| Crystal | Symmetry | measured | Theory | Volume [Å³ per atom] |
|---|---|---|---|---|
| Cs2PuO2Cl4 | C2/m | volume = 28.58 Å³/atom (100 K, diffraction) | PBEsol | 29.8 |
| VS | Pnma | volume = 14.11 Å³/atom (diffraction) | PET-OMat-S (machine-learned potential) | 13.6 |